Computed values

NbSn (P2_13) was studied in optPBE-vdW, where its DOS within ~0.2 eV of EF equals 0.536 states/eV per atom. Within DFT (PBEsol), Mg2HgP2 (P3m1) (remark: doubtful: the gap is so narrow that the bands may be inverted) is found to have an electron effective mass m* of 0.21 m₀. Mg3ZrIr4 (P4/mmm) was studied in PBEsol+SOC, where its DOS within ~0.2 eV of EF equals 0.408 states/eV per atom. Within HSE06 hybrid DFT, Cs2Na2PoTe (Imma) is found to have an average distance from Te to its 4 nearest neighbors of 3.178 Å. Na8SeO3 (Pm-3m) was studied in DFT (PBEsol), where its static dielectric constant equals 9.5. Within AM05, RbBeBr3 (Cmc21) (remark: doubtful: it includes the strain energy of another functional's geometry) is found to have an enthalpy of formation of -1.39 eV/atom. SrYAg2 (P4/mmm) was studied in DFT (PBEsol), where its enthalpy of formation equals -0.29 eV/atom. NbMoS3Se (P3m1) was studied in DFT-LDA, where its DOS within ~0.2 eV of EF equals 0.457 states/eV per atom. Within DFT (PBEsol), YLu3S8 (P1) is found to have a static dielectric constant of 12.2. ScWN3 (P2_1/m) was studied in PET-OMAD-S (machine-learned potential), where its enthalpy of formation equals -1.04 eV/atom. Within DFT (PBEsol), Hf2ZrInC (P4/mmm) (using the Hf2TiInC cell parameters) (remark: without LO-TO splitting) is found to have a highest optical phonon frequency at Γ of 812 cm-1. BeCu2PbTe4 (I-4) was studied in r2SCAN meta-GGA (remark: metallic, and in good metals electrons carry most of the heat; the lattice part leaves out scattering by electrons, so may be too high), where its lowest ω_opt(Γ) (< 0 if imaginary) equals 51.80 cm-1, its average lattice thermal conductivity at 300 K equals 4.840 W m⁻¹ K⁻¹, its phonon thermal conductivity perpendicular to the c-axis at 300 K equals 5.214 W m⁻¹ K⁻¹, its lattice thermal conductivity κL along c at 300 K equals 4.091 W m⁻¹ K⁻¹ and its average κL at 300 K (isotopically pure) equals 4.917 W m⁻¹ K⁻¹. Within revM06, Ca2C (Fm-3m) is found to have a calculated E_gap of 2.15 eV. Within r2SCAN+D3(BJ)-ATM, Hf3WO8 (Immm) is found to have a DOS within ~0.4 eV of EF of 0.506 states/eV per atom. Within PET-OMat-S (machine-learned potential), SrRhNiGa2 (I-4m2) is found to have an arithmetic mean of the Voigt and Reuss shear moduli of 32.64 GPa, an aggregate Young's modulus Y (VRH) of 84.64 GPa, a single-crystal elastic constant C11 of 110.7 GPa, a single-crystal elastic constant C12 of 49.44 GPa, a single-crystal elastic constant C13 of 56.11 GPa and a single-crystal elastic constant C33 of 83.31 GPa. Within MACE-MPA-0 (machine-learned potential), tetragonal SrRuO3 (I4/mcm) (+1% uniaxial strain parallel to [001]) is found to have a lowest ω_opt(Γ) (< 0 if imaginary) of -60.71 cm-1. Within DFT (PBEsol), MgCdSi2As4 (I-4) is found to have an elastic Debye temperature θD of 303.1 K. Within r2SCAN meta-GGA, In2GaSbAs2 (Imm2) is found to have an atomic volume of 28.5 A^3/atom. In the lab, unstrained ZnCN2 (I-42d) shows a band gap of 4.32 eV (indirect gap). ZnCN2 (I-42d) ([110] axis strained by -1.5%, remaining dimensions unchanged) was studied in DD-r2SCANH, where its calculated E_gap equals 6.11 eV. SrCaLa2Au (P4/mmm) was studied in MACE-MPA-0 (machine-learned potential), where its lowest ω_opt(Γ) (< 0 if imaginary) equals 17.09 cm-1. Li4TeSeS4 (C2/m) was studied in HSE06 hybrid DFT, where its calculated direct band gap equals 2.079 eV. Within PET-MAD-S 1.6 (machine-learned potential), In3As2Sb (Pmn2_1) is found to have an enthalpy of formation of -0.32 eV/atom. Within r2SCAN meta-GGA, CoPdPt2N (P4/mmm) is found to have an enthalpy of formation of 0.27 eV/atom. Within WC, HfMoGe2 (R-3m) is found to have a calculated E_gap of 0.00 eV. Within HSE06 hybrid DFT, Sn7Ge6PbSi2 (Pm) is found to have a DOS within ~0.4 eV of EF of 0.048 states/eV per atom and a formation energy referenced to the Pm phases of Sn7Ge6Si3 and Sn7Ge6Pb3 of 16.09 meV atom⁻¹. Ag2AsPN4 (I-4) was studied in r2SCAN+D3(BJ)-ATM (remark: doubtful), where its hole effective mass (harmonic mean over directions) equals 1.500 m₀. Ga5P4Bi (R3m) was studied in SevenNet-0 (machine-learned potential), where its single-crystal elastic constant C44 equals 9.22 GPa, its Hill-averaged Poisson ratio equals 0.375, its longitudinal wave speed cL in a polycrystal equals 3.960 km/s, its polycrystalline shear wave velocity equals 1.771 km/s and its elastic Debye temperature θD equals 210.0 K. CaLaNi2Si4 (Amm2) (+1% biaxial strain in the (100) plane) was studied in SevenNet-l3i5 (machine-learned potential) (remark: without LO-TO splitting), where its highest optical phonon frequency at Γ equals 392 cm-1. HfW2C3 (P-3m1) was studied in HSE06 hybrid DFT (remark: doubtful: it includes the strain energy of another functional's geometry), where its enthalpy of formation equals -0.20 eV/atom. Within HSE06 hybrid DFT, MgCdZn2O4 (Pmm2) is found to have a calculated E_gap of 2.32 eV. Within HSE06 hybrid DFT, NbIrCuAl (F-43m) is found to have an atomic volume of 14.5 A^3/atom. Within HSE06 hybrid DFT, Zn9Al2Ga (P-1) is found to have a DOS within ~0.4 eV of EF of 0.250 states/eV per atom and a formation energy referenced to the C2/m phases of Zn3Al and Zn3Ga of 0.134 meV atom⁻¹.